First-principles data

* titanium vanadium silicide Ti3VSi4 (space group Pmmm): MACE-MPA-0 (machine-learned potential) formation energy -0.47 eV atom⁻¹
* GaIn5Te2Se4 (space group P3m1), uniaxially strained by +1% along [11-20]: PBE+D3(BJ) energy relative to the unstrained structure 0.457 meV/atom, uniaxial tensile stress (negative in compression) 0.496 GPa
* barium strontium zirconium selenide BaSrZr2Se6 (space group P-6m2): PET-OMat-S (machine-learned potential) min. optical phonon freq. at Γ (imag. as negative) -82.60 cm⁻¹
* lead tin hafnium oxide Pb2SnHfO6 (space group P4/mmm): SevenNet-l3i5 (machine-learned potential) volume per atom 14.2 Å3/atom
* InScC3N6 (space group R3c): DFT (LDA) me* 1.01 m_0
* AsI3 (arsenic(III) iodide) (space group R-3), uniaxially strained by +2% along [1-100]: r2SCAN+D3(BJ) (remark: doubtful) harmonic average of the effective mass of holes over crystal directions 1.551 m_0
* alpha-caesium lead iodide (space group Pm-3m): PET-OMAD-S+D3(BJ) (machine-learned potential) bulk modulus B0 17 GPa; vs experimental value: CsPbI3 (Pnma): bulk modulus = 14 GPa (powder, synchrotron XRD in a diamond anvil cell)
* barium niobium vanadium oxide BaNb2V2O11 (space group R-3m): PBE+U formation energy -2.88 eV atom⁻¹
* Sn4GeSi7 (space group Cm), +2% uniaxial strain along [010]: DFT-PBEsol electronic density of states near the Fermi level (within about 0.4 eV) 0.141 states/eV per atom, energy relative to the unstrained structure 2.030 meV/atom, uniaxial tensile stress (negative in compression) 1.497 GPa
* Ga2PBi (space group R3m): DFT-PBE volume per atom 26.8 Å3/atom
* ordered GaP0.5As0.5 (space group P-4m2): SevenNet-l3i5+D3(BJ) (machine-learned potential) volume per atom 21.4 Å3/atom
* NiFe2O4 (NFO) (space group Fd-3m), at p = 5 GPa: SevenNet-l3i5 (machine-learned potential) volume per atom 10.3 Å3/atom
* tetragonal lead titanium oxide (space group P4mm), +3.6% axial strain along [001] at fixed cross-section: DFT-PBE mean nearest-neighbour (NN) spacing 1.991 Å, shortest bond length from Ti to its first coordination sphere 1.737 Å, maximum first-shell bond length around titanium 1.737 Å
* GaAl2N3 (space group P3m1), +1% biaxial strain in the (0001) plane: DFT (LDA) computed smallest direct gap 2.752 eV; vs experimental value: GaAl2N3 (alloy, P63mc): band gap = 4.87 eV (film, optical transmittance and reflectance)
* Ti3Ta3Ru4Cu2 intermetallic (space group P-3m1), +2.4% (0001) biaxial strain, out-of-plane dimension fixed: DFT (r2SCAN) average in-plane stress (tensile positive) 10.70 GPa
* HfTiN2 (space group Pmmn), +1.5% biaxial strain in the (001) plane: DFT-PBE lattice parameter a 3.172 Å, unit cell dimension b 4.480 Å, cell parameter along the c axis 6.170 Å, density 9.634 g cm⁻³, mean nearest-neighbour (NN) spacing 2.185 Å, shortest bond length from Hf to its first coordination sphere 2.197 Å
* Sb (antimony) (space group P6_3/mmc): DFT-PBE electronic density of states near the Fermi level (within about 0.2 eV) 0.689 states/eV per atom, average vF 10.77 10⁵ m/s
* NaCl-type barium sulphide: hybrid DFT (HSE06) computed smallest direct gap 3.369 eV; vs experimental value: smallest direct gap = 3.94 eV (NaCl structure, 2 K, at X)
* cubic perovskite strontium titanium oxide: PW91 computed smallest direct gap 2.249 eV; vs experimental value: smallest direct gap = 3.75 eV (cubic perovskite)
* Ag2As2S3Te3 (space group Cm): DFT-PBE density 4.556 g cm⁻³, mean nearest-neighbour (NN) spacing 2.478 Å, lattice parameter a 10.93 Å, unit cell dimension b 8.275 Å, cell parameter along the c axis 8.482 Å, angle β between the conventional lattice vectors a and c 126.7 deg
* AlB2-type HfB2 (space group P6/mmm): DFT-PBEsol electronic density of states near the Fermi level (within about 0.2 eV) 0.094 states/eV per atom
* CdCs2S2O6 (space group R-3m), at p = 3 GPa: DFT (LDA) volume per atom 15.6 Å3/atom
* PtAuSi2 (space group P21/m): SevenNet-l3i5 (machine-learned potential) volume per atom 17.1 Å3/atom
* α-boron suboxide, uniaxially strained by -1.6% along [1-100]: HSE06@PBE computed smallest direct gap 2.852 eV